First-principles data

According to r2SCAN+rVV10, ZrTiNi6 (Cmmm, orthorhombic) has an enthalpy of formation of -0.37 eV atom⁻¹. At the PBEsol level, BaAuGaSn2 (I4mm, tetragonal) shows a product of resistivity and electron mean free path in the ab plane of 14.46 10⁻¹⁶ Ω m², a ρλ product along [001] of 30.69 10⁻¹⁶ Ω m², a VRH Poisson's ratio of 0.309, a polycrystalline P-wave velocity of 3.402 km/s, a S-wave velocity of the polycrystalline material of 1.788 km/s and a ΘD (elastic) of 202.2 K. At the HSE06 level, Ti4ZnCoN2 (Amm2, orthorhombic) shows a computed energy gap of 0.00 eV. At the MACE-MPA-0 (machine-learned potential) level, Cu4AlGaS6 (Cm) shows an incompressibility of 73 GPa. According to PBE0, ScBr2Cl (P1, triclinic) has a computed energy gap of 5.11 eV. According to PBEsol, Zr3TiS8 (P1, triclinic) has a computed energy gap of 0.31 eV. According to PBEsol+D3(BJ), Mg2CdSe3 (Cmc21, orthorhombic) (remark: doubtful: it includes the strain energy of another functional's geometry) has an enthalpy of formation of -0.93 eV atom⁻¹. According to r2SCAN+D3(BJ)-ATM, scheelite-type calcium molybdate (I41/a, tetragonal) has a mean high-frequency relative permittivity of 3.775, a long-wavelength index of refraction (isotropic average) of 1.943 and a refractive index difference ne − no of 0.004. Measurements on CaMoO4 (I41/a) find a refractive index of 1.97 (powellite, at 589 nm, single listed index) and a size of the birefringence of 0.011 (powellite, at 589 nm). According to PBEsol, Sr4Sn2SiGe3 (Cm, monoclinic) has a computed energy gap of 0.00 eV. According to LDA, Ti6PdAs2 (P-62m, hexagonal) has a N(E) within ~0.2 eV of EF of 0.798 states/eV per atom. At the AM05 level, VNiSi (P63/mmc, hexagonal) shows a N(E) within ~0.2 eV of EF of 0.934 states/eV per atom. At the TASK level, Cd5Se4Te (R3m, rhombohedral) shows a computed energy gap of 1.30 eV. Experiment gives CdSe0.8Te0.2 (alloy, P63mc) a band gap of 1.56 eV (film, optical absorption). At the PET-OMat-S (machine-learned potential) level, Sc6Co4NiPd (I4/mmm) shows an enthalpy of formation of -0.47 eV atom⁻¹. At the EV93 level, RbLiWO4 (I-4) shows a mean high-frequency relative permittivity of 2.455, a long-wavelength index of refraction (isotropic average) of 1.567 and a refractive index difference ne − no of 0.004. At the r2SCAN level, ScMgAlO4 (R3m, rhombohedral) (remark: doubtful: two programs disagree under PBEsol) shows a mean phonon thermal conductivity κph at a temperature of 300 K of 23.40 W m-1 K-1, a c-axis component of the lattice thermal conductivity tensor at room temperature of 17.37 W m-1 K-1 and an average lattice thermal conductivity of the isotopically pure crystal at room temperature of 23.55 W m-1 K-1. Experimentally, ScMgAlO4 (R-3m) has a thermal conductivity of 4.2 W/(m K) (295 K, laser flash). Experimentally, ScMgAlO4 (R-3m) has a thermal conductivity of 6.2 W/(m K) (295 K, dc heated bar). At the r2SCAN level, CuGaAl (P4/nmm, tetragonal) shows a N(E) within ~0.2 eV of EF of 0.266 states/eV per atom, a direction-averaged Drude plasma frequency of 8.011 eV, a basal-plane Drude plasma energy ħω_p of 8.147 eV, a c-axis Drude plasma frequency of 7.730 eV, a directionally averaged resistivity–mean free path product of 9.371 10⁻¹⁶ Ω m² and a product of resistivity and electron mean free path in the ab plane of 9.072 10⁻¹⁶ Ω m². At the LDA level, BaCaSr4In2O2 (I4/mmm, tetragonal) shows a V/N of 25.9 Å3/atom. According to LDA, ZrMo2C2 (Immm) (remark: doubtful: it includes the strain energy of another functional's geometry) has an enthalpy of formation of -0.41 eV atom⁻¹. According to PBEsol, Zn3Te2Se (Immm, orthorhombic) (remark: without LO-TO splitting) has a highest-frequency Γ mode without LO–TO splitting of 145 1/cm. At the PBEsol level, CsLiS (P63/mmc, hexagonal) shows an incompressibility of 27 GPa. At the LDA level, barium zincate (P3121, trigonal) (remark: doubtful: it includes the strain energy of another functional's geometry) shows an enthalpy of formation of -2.37 eV atom⁻¹. According to BEEF-vdW, Ta2ZnAl (Amm2) has a V/N of 16.6 Å3/atom. At the r2SCAN+rVV10 level, LiFeZr2O6 (R3, rhombohedral) shows a net magnetization of 0.50 μ_B/atom. According to HSE06, InAsS3Se (P1, triclinic) has a computed energy gap of 2.61 eV.